Calculated properties

Within PET-OMAD-S (machine-learned potential), Ti₂ZrHfO₈ (space group Cm) (-2% [010] uniaxial strain) is found to have a strain-induced change in total energy of 3.421 meV/atom and a stress along the uniaxial loading direction (positive for tension) of -4.154 GPa. Within PBE, CuSn₂ (space group Fm3̄m) is found to have a lowest ω_opt(Γ) (< 0 if imaginary) of 112.7 cm⁻¹. rock-salt SrS (space group Fm-3m) was studied in r2SCAN, where its atomic volume equals 27.6 A^3/atom. When it is measured, the volume is 27.27 Å³/atom (diffraction). Within rev-vdW-DF2, W4Se3Te5 (space group P3m1) is found to have an electron effective mass of 0.48 m_e.